DFT results

With DFT-PBEsol, we obtain for a 2D form of bismuth sulfide an ionization potential of 5.9 eV.
Calculations on a (11-20)-oriented Zn2STe surface (R3m, No. 160) (thickness t = 6.1 Å) with DFT-PBEsol yield an ionization potential of 5.5 eV.
With DFT-PBE, we obtain for a (10-10)-oriented wurtzite aluminum nitride surface (thickness t = 16.3 Å) an ionization potential of 5.6 eV. In experiments on AlN (P63mc), the ionisation energy is 9.5 eV (air-exposed epitaxial film, unchanged after sputter and anneal, synchrotron ARUPS).
With DFT-PBEsol, we obtain for a (11-20)-oriented NbTaLi2O6 surface (R-3, No. 148) (thickness t = 7.7 Å) an ionization potential of 7.0 eV.
Calculations on a sheet of InS with DFT-PBEsol yield an ionization potential of 6.4 eV.
With DFT (LDA), we obtain for a 2D form of CdI2-type platinum dioxide (2-layer stack) an ionization potential of 7.2 eV.
Calculations on the (11-20) surface of SnGeSSe (R3m) (6.0 Å film) with DFT-PBEsol yield an ionization potential of 4.4 eV.
Calculations on a neutral selenium-site vacancy (V(Se)) in a sheet of Sb2Se2Te (35-atom supercell) with DFT (LDA) yield an ionization potential of 5.3 eV.
Calculations on a (0 0 1)-oriented ZnMg2O3 surface (Immm, No. 71) (thickness t = 13.6 Å) with HSE06@PBE yield an ionization potential of 5.8 eV.
With DFT (LDA), we obtain for a (11-20)-oriented GaIn2As3 surface (P3m1, No. 156) (thickness t = 6.4 Å) an ionization potential of 5.1 eV.
Calculations on a (0001)-oriented β-germanium nitride surface (thickness t = 6.2 Å) with PBE+D3 yield an ionization potential of 6.2 eV.
Calculations on a neutral Zr-on-I antisite in a sheet of ZrPI (36-atom cell) with PBE0@PBE (remark: doubtful) yield an ionization potential of 5.4 eV.
With HSE06@PBE, we obtain for a (1 0 0)-oriented GeSiO4 surface (Cmmm, No. 65) (thickness t = 6.1 Å) an ionization potential of 9.6 eV.
With DFT-PBEsol, we obtain for a sheet of Ga2SeS (remark: doubtful) an ionization potential of 6.1 eV.
Calculations on a (11-20)-oriented Ni2ScLuSb2 surface (R3m, No. 160) (thickness t = 8.6 Å) with DFT-PBE yield an ionization potential of 3.6 eV.
Calculations on a (1 0 0)-oriented zirconium titanate surface (I-4m2, No. 119) (thickness t = 7.7 Å) with DFT-r2SCAN yield an ionization potential of 7.0 eV.
Calculations on a 2D form of gamma-gallium selenide (1-layer slab) with PBE+D3(BJ) yield an ionization potential of 5.9 eV. In experiments on GaSe (phase not stated), the ionisation energy is 5.4 eV.
Calculations on a (11-20)-oriented ZnCdTe2 surface (P3m1, No. 156) (thickness t = 9.0 Å) with HSE06@PBE yield an ionization potential of 5.9 eV.
With DFT (LDA), we obtain for a (1 1 0)-oriented calcium metavanadate surface (C2/m, No. 12) (thickness t = 13.7 Å) an ionization potential of 7.7 eV.
With DFT-PBE, we obtain for a (11-20)-oriented Ga3SbAs2 surface (P3m1, No. 156) (thickness t = 6.3 Å) an ionization potential of 4.9 eV.
With DFT-r2SCAN, we obtain for a (11-20)-oriented GaInAs2 surface (P3m1, No. 156) (thickness t = 8.4 Å) an ionization potential of 5.4 eV.
Calculations on a (11-20)-oriented AlScY2O6 surface (P-6m2, No. 187) (thickness t = 7.0 Å) with WC yield an ionization potential of 5.0 eV.
With HSE06@PBE, we obtain for a (11-20)-oriented wurtzite cadmium sulfide surface (P6_3mc, No. 186) (thickness t = 4.1 Å) an ionization potential of 6.8 eV. In the lab, CdS (P63mc) shows an ionisation energy of 7.26 eV (photoemission).
With DFT (LDA), we obtain for a 2D form of Ge4SSeTe2 (Pm, No. 6) (1-layer slab) (remark: doubtful) an ionization potential of 4.5 eV.